Computed values

Within Stillinger-Weber (force field), rhombohedral CdHgSSe (R3m) (+0.8% [0001] uniaxial strain) is found to have an average volume per atom of 26.5 Å³ per atom.
Within DFT-PBE, orthorhombic Ru3Ni (Pmmm) is found to have an average volume per atom of 13.2 Å³ per atom.
MnRuSn4 (I422) was studied in DFT-PBEsol, where its average volume per atom equals 19.5 Å³ per atom.
Within rigid-ion Morse (force field), rocksalt zinc oxide (+4.5% (001) biaxial strain) is found to have an average volume per atom of 9.6 Å³ per atom. When unstrained ZnO (P63mc) is measured, the volume is 11.90 Å³/atom (298 K, diffraction).
Within DFT (LDA), CdI2-type cobalt(II) bromide (AFM, alternating (10-11) planes) (remark: doubtful) is found to have an average volume per atom of 19.5 Å³ per atom.
Within DFT (r2SCAN), orthorhombic zirconium diselenide (Pca2_1) (at 7.5 GPa) is found to have an average volume per atom of 21.5 Å³ per atom.
Within DFT (r2SCAN), orthorhombic Mo5Ag2 (Fmmm) (-2.25% (001) biaxial strain) is found to have an average volume per atom of 15.6 Å³ per atom.
orthorhombic InCuO (Cmme) was studied in DFT (LDA), where its average volume per atom equals 16.2 Å³ per atom.
Within PET-OMAD-S (machine-learned potential), orthorhombic VTa2NbC4 (Pmm2) (-1.5% [100] uniaxial strain) is found to have an average volume per atom of 10.4 Å³ per atom.
tetragonal Li2MnCoAs2 (P-4m2) (-2.4% (001) biaxial strain) was studied in MACE-MPA-0 (machine-learned potential), where its average volume per atom equals 14.6 Å³ per atom.
Within PBE+D3(BJ), tetragonal AlGaN2 (P4/mmm) (+1% [110] uniaxial strain) is found to have an average volume per atom of 8.9 Å³ per atom.
Within MACE-MPA-0 (machine-learned potential), WHfO4 (Cmmm) (at 8 GPa) (remark: doubtful: it relaxed to a cell whose proportions differ from the given one's by over 8%) is found to have an average volume per atom of 12.2 Å³ per atom.
alpha-Ti3C2Al was studied in DFT-PBEsol, where its average volume per atom equals 12.4 Å³ per atom.
Within DFT-PBEsol, orthorhombic SrCa3Zn2P4 (Amm2) is found to have an average volume per atom of 25.9 Å³ per atom.
hexagonal In2GaAlS6 (P-6m2) was studied in DFT-PBEsol, where its average volume per atom equals 20.6 Å³ per atom.
Within SevenNet-0 (machine-learned potential), orthorhombic MoGeO4 (Cmmm) (remark: doubtful: it relaxed to a cell whose proportions differ from the given one's by over 8%) is found to have an average volume per atom of 10.9 Å³ per atom.
NaAlH4 (I41/a) (-4.5% biaxial strain in the (001) plane) was studied in PET-OMAD-S (machine-learned potential), where its average volume per atom equals 10.4 Å³ per atom. Experimentally, unstrained NaAlH4 (I41/a) has a volume of 11.92 Å³/atom (diffraction).
monoclinic In2Al3B3N8 (Pm) was studied in DFT-PBEsol, where its average volume per atom equals 9.6 Å³ per atom.
Within revPBE+D3(BJ), wurtzite boron phosphide (P6_3mc) is found to have an average volume per atom of 11.3 Å³ per atom. Experimentally, BP (F-43m) has a volume of 11.68 Å³/atom (diffraction).
MgCuSn (F-43m) was studied in PET-OMat-S (machine-learned potential), where its average volume per atom equals 20.2 Å³ per atom. In experiments on it, the volume is 20.09 Å³/atom (diffraction).
Within PET-MAD-S 1.6 (machine-learned potential), CsKTeCl6 (F-43m) is found to have an average volume per atom of 30.9 Å³ per atom.
Within rev-vdW-DF2, hexagonal W2SeTe3 (P-6m2) (0% unlike-species pairs, P3m1 ordering) is found to have an average volume per atom of 24.2 Å³ per atom.
Within MACE-MPA-0 (machine-learned potential), MnFe5 (P-3m1) is found to have an average volume per atom of 11.5 Å³ per atom.
Within PBE+D3(BJ), trigonal Mo2SeTe3 (P3m1) (-1% [11-20] uniaxial strain) is found to have an average volume per atom of 22.8 Å³ per atom.
Within EAM (force field), monoclinic TaW3Ag (Cm) (-1% [001] uniaxial strain) is found to have an average volume per atom of 16.9 Å³ per atom.
Within GFN1-xTB (tight binding), R8 germanium (R-3) is found to have an average volume per atom of 22.4 Å³ per atom. In experiments on Ge (Fd-3m), the volume is 22.64 Å³/atom (298 K, diffraction).
Within DFT-PBE, CuPt-ordered In2SbAs (R3m) is found to have an average volume per atom of 33.0 Å³ per atom.
Within LAK, orthorhombic HfTiSi2 (Cmmm) is found to have an average volume per atom of 16.4 Å³ per atom.
Within PET-OMat-S (machine-learned potential), tetragonal PbHgSSe (P4/mmm) is found to have an average volume per atom of 26.1 Å³ per atom.
zinc-blende SiGe (F-43m) (-2% uniaxial strain along [111]) was studied in DFT (LDA), where its average volume per atom equals 20.3 Å³ per atom.
Within DFT-PBEsol, Ti2ZrN3 (P2/m) is found to have an average volume per atom of 10.2 Å³ per atom.
Within LAK, monoclinic PtIr3 (P2/m) is found to have an average volume per atom of 15.4 Å³ per atom.